With r²SCAN+rVV10, we obtain for Er3O2F5 (Pnma) a bulk modulus of 123 GPa.
With DFT (r2SCAN), we obtain for Mg2PtCu3 (R-3m) a volume of 14.7 Å³ per atom.
Calculations on BaHgPb (C2/m) with r²SCAN+rVV10 yield a shear modulus of 22 GPa and a Young's modulus of 55 GPa.
Calculations on BaAu2Se2 (I41/amd) with DFT (r2SCAN) (remark: with most of the surface rearranged) yield a share of the equilibrium shape on {001} of 3.1 %.
With r²SCAN+rVV10, we obtain for F7K3Te (Cm) a bulk modulus of 29 GPa.
Calculations on N7Ti8 (Fm-3m) with DFT (r2SCAN) yield a formation energy of -1.86 eV per atom.
Calculations on a (001)-oriented As2BaMnO8 surface (C2/m) with r²SCAN+U yield a surface energy of 0.77 J/m².
Calculations on a (131)-oriented Ni3Si4Zr2 surface (Cmce) (no spin) with DFT (r2SCAN) yield a work function of 4.57 eV.
Calculations on Fe3Pd4 (I4/mmm) with DFT (r2SCAN) yield a density of 10.14 g/cm³, an energy above competing phases of 7 meV/atom, a cohesive energy of 4.48 eV/atom and a states at Fermi level of 0.61 per eV per atom.
With DFT (r2SCAN), we obtain for Hf2N3Zr2 (R-3m) a bulk modulus of 228 GPa.
Calculations on O7Pr2Ti2 (Fd-3m) with hybrid DFT (HSE06) yield a density of 5.87 g/cm³ and an energy above competing phases of 55 meV/atom.
With DFT (r2SCAN), we obtain for BMg8Rh4 (Fd-3m) a formation energy of -0.44 eV per atom.
In the lab, CdSiAs2 (chalcopyrite, I-42d) shows an electron affinity of 3.85 eV. Calculations on the (110) surface of chalcopyrite CdSiAs2 (I-42d) with r²SCAN+rVV10 yield a semilocal electron affinity of 4.20 eV and a semilocal ionisation energy of 5.17 eV.
Calculations on O5Pb2U (C2/c) with r²SCAN+rVV10 yield a density of 9.31 g/cm³, an energy above competing phases of 17 meV/atom and a cohesive energy of 5.64 eV/atom.
With r²SCAN+rVV10, we obtain for HfGe2 (Cmcm) a bulk modulus of 125 GPa.
Calculations on InScTe2 (R-3m) with r²SCAN+rVV10 yield a volume of 30.1 Å³ per atom.
With DFT (r2SCAN), we obtain for Nb4O5 (P42/nmc) a largest atomic moment of 0.17 μB, a magnetisation of 0.00 T and a lead of parallel spins over the best other order of -13 meV per magnetic atom.
With r²SCAN+rVV10, we obtain for AsSb3Te6 (Cm) a bulk modulus of 30 GPa.
With DFT (r2SCAN), we obtain for B3Ca4LiN6 (Im-3m) a theoretical band gap of 2.74 eV.
Measurements on Al2O4Sr (P21) find a band gap of 6.5 eV. With r²SCANh, we obtain for alpha-Al2O4Sr a theoretical least direct gap of 5.88 eV, a density of 3.58 g/cm³ and an energy above competing phases of -7 meV/atom.
With HSE06+D3, we obtain for BaCl6Sn2 (P21/c) a net magnetic moment of 0.00 μB per atom.
With optB86b-vdW, we obtain for Ta2Te3 (C2/m) a density of 9.44 g/cm³, an energy above competing phases of -11 meV/atom and a states at Fermi level of 0.48 per eV per atom.
With DFT (r2SCAN), we obtain for SrHfAs2 (R-3m) a bulk modulus of 74 GPa.
Calculations on Cs24O48Pr8Sb15Sc (P3m1) with DFT (r2SCAN) yield an electronic permittivity by r2SCAN of 3.49.